According to r²SCAN+rVV10, Sb2F5 (space group Pnnm) has a mean atomic volume of 15.8 Å³ per atom.
At the HSE06 level, La2MoO6 (space group P-3c1) shows a calculated lowest direct bandgap of 3.61 eV and a calculated E_g^SOC of 3.46 eV. In experiments on La2MoO6 (I-42m), the band gap is 3.65 eV (powder, absorption edge from reflection spectrum).
According to r2SCAN, Ru5B2 (space group P-6m2) has a ΔE_f of -0.17 eV/atom.
At the r²SCAN+rVV10 level, CoAuSe2 (space group R-3m) (no spin) shows a ΔE_f of -0.25 eV/atom.
According to r2SCAN, ScIn3O3 (space group R3) has a net magnetic moment μ of 0.00 μB per atom.
According to r²SCAN+U, Ti₁₁V₁₃O₅₄ (space group P1̄) has a shear modulus of 13 GPa and a modulus of elasticity of 29 GPa.
At the r²SCAN+rVV10 level, Sn₂VO₄F (space group P2/m) shows a mean atomic volume of 13.2 Å³ per atom.
According to r2SCAN, SrSc₂IrO₆ (space group P6₃/m) (remark: the magnetic order is undecided) has a net magnetic moment μ of 0.00 μB per atom.
According to r2SCAN, La4O5 (space group P-3m1) has a ΔE_f of -3.38 eV/atom.
At the r2SCAN level, CrNiSi2 (space group R3) shows a theoretical density of 5.95 g/cm^3, an energy relative to competing phases of 92 meV atom⁻¹, an atomization energy per atom of 4.66 eV/atom and a DOS at the Fermi level of 0.40 per eV per atom.
At the r2SCAN level, Li₄SeO₅ (space group I4/m) shows a theoretical density of 3.67 g/cm^3, an energy relative to competing phases of 81 meV atom⁻¹ and an atomization energy per atom of 3.95 eV/atom.
According to r2SCAN, the (10-12) surface of La2Be2GeSi (space group P-6m2) has a surface energy per unit area of 1.18 J/m2.
According to r²SCAN+rVV10, Co₂NiCu₃As₃ (space group Amm2) has a calculated energy band gap of 0.00 eV.
At the r²SCAN+rVV10 level, K₂AgHgAsSe (space group P3̄m1) shows a ΔE_f of -0.63 eV/atom.
At the r2SCAN level, Ti₃CdC₂ MAX phase (plane: (0 0 1), along: 1 0 0) shows an ideal shear strength on the (001) plane along the a axis of 2.7 GPa and a γ at τ_max of 6 %.
At the r2SCAN level, GaNbO₂ (space group P6₃/mmc) shows a net magnetic moment μ of 0.00 μB per atom.
According to r²SCAN+U, Cu3MgSi4O12 (space group P21/m) has a largest site-resolved magnetic moment of 0.74 Bohr magnetons, a saturation magnetization of 0.00 T and a min(E_non-FM) − E_FM of -1.3 meV per magnetic atom.
According to r2SCAN, MgAl₂ZrN₄ (space group R3̄m) has a bulk elastic modulus of 189 GPa.
At the r2SCAN level, gamma-B shows a theoretical density of 2.57 g/cm^3, an energy relative to competing phases of 29 meV atom⁻¹ and an atomization energy per atom of 6.16 eV/atom. As measured, B (Pnnm) has a density of 2.52 g/cm³ (γ (orthorhombic)). As measured, B (phase not stated) has a cohesive energy of 565 kJ/mol (enthalpy of atomization).
At the r2SCAN level, Li₃Be₂As₂Cl (space group I4/mmm) shows a theoretical density of 3.05 g/cm^3, an energy relative to competing phases of 20 meV atom⁻¹ and an atomization energy per atom of 3.35 eV/atom.
According to r²SCAN+D4, Bi₂Se₃ (space group Fddd) has a ΔE_f of -0.42 eV/atom. When Bi2Se3 (R-3m) is measured, the formation enthalpy is -33.45 kcal/mol (298 K, thermochemical measurement).
At the r²SCAN+U level, Mn₂MoO₆ (space group C2/m) shows a theoretical density of 4.66 g/cm^3 and an energy relative to competing phases of 231 meV atom⁻¹.
According to r²SCAN+rVV10, AlO(NO3) (space group I-4) has a net magnetic moment μ of 0.00 μB per atom.
At the PBEsol+DMFT at 600 K with a fixed double counting level, VRhBi (space group F4̄3m) (double counting: fixed, kelvin: 600) shows a percentage of magnetic-ion-derived states at the poorer edge of the DMFT gap E_g, reported as 0 if E_g is zero or set by a wide band of 0.00 %.
At the PBEsol level, BaCoN (space group Cmcm) shows a shear modulus of 22 GPa and a modulus of elasticity of 59 GPa.
At the r²SCAN+rVV10 level, Ti2MnNiSi2 (space group Pmn21) shows a ΔE_f of -0.76 eV/atom.
At the PBEsol level, HfNb₄N₃ (space group I4/mmm) shows a shear modulus of 125.3 GPa and a modulus of elasticity of 325 GPa.
At the r2SCAN level, Cr₂PoTe₂ (space group C2/c) shows a theoretical density of 7.10 g/cm^3, an energy relative to competing phases of 4 meV atom⁻¹, an atomization energy per atom of 3.11 eV/atom and a DOS at the Fermi level of 0.25 per eV per atom.
According to r2SCAN, Cs₂AgBi (space group Cmcm) has a ΔE_f of -0.43 eV/atom.
At the r2SCAN level, a (110) slab of W₂MoSi₃ (space group P4/nmm) shows a surface energy per unit area of 2.39 J/m2.
According to r2SCAN, NaMgIrH₆ (space group P4̄3m) has a theoretical density of 5.04 g/cm^3, an energy relative to competing phases of -45 meV atom⁻¹ and an atomization energy per atom of 3.13 eV/atom.
At the r²SCAN+rVV10 level, Cr₄Zr₃Se₁₂ (space group P3) (remark: the magnetic order is undecided) shows a net magnetic moment μ of 0.47 μB per atom.